Calculated properties

Mo<sub>6</sub>NdSe<sub>8</sub> (R-3) / the Hubbard-I limit (on PBEsol, with multiplets scaled to measurement) / valency of the f-element ion within the Hubbard-I approximation 3 / valence-band-to-f charge-transfer energy in the Hubbard-I approximation 1.5 eV